{"compound": "α-MoO3", "space_group": "Pnma", "method": "vdW-DF-cx", "remark": "without LO-TO splitting", "highest zone-center phonon [cm-1]": 1027, "experiment": "highest zone-centre phonon = 996 cm⁻¹ (orthorhombic alpha, 300 K, micro-Raman)"}
{"compound": "enargite-type Cu3PS4", "method": "revTPSS", "calculated least direct gap [eV]": 1.21}
{"compound": "tetragonal CsAuI3 perovskite", "method": "SCAN", "lattice constant a [Å]": 8.287, "lattice constant c [Å]": 12.149, "experiment": "a = 8.285, c = 12.085 Å (tetragonal distorted perovskite, single crystal, 298 K, single-crystal X-ray diffraction)"}
{"compound": "YAlO3", "space_group": "Pnma", "method": "r²SCAN+rVV10", "isotropic shear modulus [GPa]": 127, "isotropic Young's modulus [GPa]": 319, "isotropic Poisson's ratio": 0.251, "elastic constant C11 [GPa]": 321, "elastic constant C12 [GPa]": 138, "elastic constant C13 [GPa]": 135}
{"compound": "KI", "space_group": "Fm-3m", "method": "SCAN", "calculated band gap [eV]": 4.6, "experiment": "band gap = 6.3 eV"}
{"compound": "B20 PdGa", "method": "B3LYP", "volume [Å³/atom]": 16, "experiment": "volume = 14.68 Å³/atom (295 K, diffraction)"}
{"compound": "B2 ScPd", "method": "r²SCANh", "volume [Å³/atom]": 18, "experiment": "volume = 17.69 Å³/atom (diffraction)"}
{"compound": "Li2WO4-I", "method": "r²SCAN, corrected for spin-orbit coupling", "formation energy [eV/atom]": -2.4, "experiment": "formation enthalpy = -1603 kJ/mol, or -2.373 eV/atom"}